We ran r²SCAN+rVV10 on sulvanite-type copper vanadium selenide and found that its volume is 21 Å³/atom.
When SrHfP2 [R-3m] is calculated with r2SCAN, the volume is 23 Å³/atom.
When Na$_{3}$LiTh$_{2}$S$_{6}$ [No. 12] is calculated with HSE06, the volume is 24 Å³/atom.
Measurements on K2NaGaP2 (Ibam) find a volume of 25.56 Å³/atom (diffraction). When K$_{2}$NaGaP$_{2}$ [No. 72] is calculated with HSE06, the volume is 26 Å³/atom.
In experiments on MgMoO4 (C2/m), the volume is 13.23 Å³/atom (293 K, diffraction). We ran r2SCAN on β-magnesium molybdate [No. 12] and found that its volume is 13 Å³/atom.
We ran r2SCAN on Zr$_{4}$C$_{3}$O [No. 12] and found that its volume is 13 Å³/atom.
When Bi$_{2}$AsTe [No. 166] is calculated with r²SCAN+rVV10, the volume is 30 Å³/atom.
When defect chalcopyrite ZnGa2Te4 [I-4] is calculated with HSE06, the volume is 31 Å³/atom.
When Tb$_{3}$Ir$_{3}$Ga$_{8}$ [No. 71] is calculated with r2SCAN, the volume is 18 Å³/atom.
When Sr-gehlenite (Sr$_{2}$Al$_{2}$SiO$_{7}$) [No. 35] is calculated with r2SCAN, the volume is 14 Å³/atom.
We ran r2SCAN on ZrCu5 [F-43m] and found that its volume is 13 Å³/atom.
We ran r2SCAN on Sr$_{2}$MgAl$_{7}$ [No. 115] and found that its volume is 23 Å³/atom.
We ran r2SCAN on TiSn7O16 [Immm] and found that its volume is 12 Å³/atom.
When HfTi$_{3}$N$_{2}$ [No. 38] is calculated with r2SCAN, the volume is 13 Å³/atom.
In experiments on MgF2 (P42/mnm), the volume is 10.88 Å³/atom (diffraction). When pyrite-type magnesium fluoride is calculated with r2SCAN, the volume is 10 Å³/atom.
We ran r2SCAN on MgRuF$_{6}$ [No. 148] and found that its volume is 13 Å³/atom.
When HgInGa$_{3}$As$_{4}$S [No. 160] is calculated with r²SCAN+rVV10, the volume is 24 Å³/atom.
We ran r²SCAN+rVV10 on KTi4Se8 [R-3m] and found that its volume is 27 Å³/atom.
We ran r2SCAN on Ba$_{4}$BiO$_{6}$ [No. 167] and found that its volume is 19 Å³/atom.
In experiments on Y2Ge2O7 (P43212), the volume is 13.01 Å³/atom (295 K, diffraction). We ran r2SCAN on tetragonal yttrium pyrogermanate and found that its volume is 13 Å³/atom.
We ran HSE06 on CdZnSi2P4 [I-4] and found that its volume is 20 Å³/atom.
We ran r²SCAN+rVV10 on BaMgTe$_{2}$ [No. 62] and found that its volume is 35 Å³/atom.
When Ca2GeO4 (Pnma) is measured, the volume is 14.46 Å³/atom (295 K, diffraction). We ran r2SCAN on Ca2GeO4 [Imma] and found that its volume is 13 Å³/atom.
We ran HSE06 on Sr$_{3}$CaO$_{4}$ [No. 221] and found that its volume is 16 Å³/atom.
We ran r²SCAN+rVV10 on CsTlO2 [R-3m] and found that its volume is 18 Å³/atom.
As measured, ZnS (P63mc) has a volume of 19.81 Å³/atom (4-layer polytype, diffraction). We ran HSE06 on 4H-zinc sulfide and found that its volume is 20 Å³/atom.
Experimentally, AlSiP3 (Pnma) has a volume of 17.61 Å³/atom (diffraction). We ran r²SCANh on AlSiP$_{3}$ [No. 62] and found that its volume is 18 Å³/atom.
We ran r2SCAN on La$_{3}$Zn$_{3}$Ga$_{2}$ [No. 63] and found that its volume is 24 Å³/atom.
When CuMg2GaSe4 [I-4] is calculated with r2SCAN, the volume is 24 Å³/atom.
When Pd2SnSe3 [P-3m1] is calculated with r2SCAN, the volume is 21 Å³/atom.
When Ca$_{2}$Rh$_{2}$Al [No. 15] is calculated with r2SCAN, the volume is 21 Å³/atom.
As measured, CaMoO4 (I41/a) has a volume of 12.98 Å³/atom (diffraction). We ran HSE06 on calcium molybdate [No. 12] and found that its volume is 17 Å³/atom.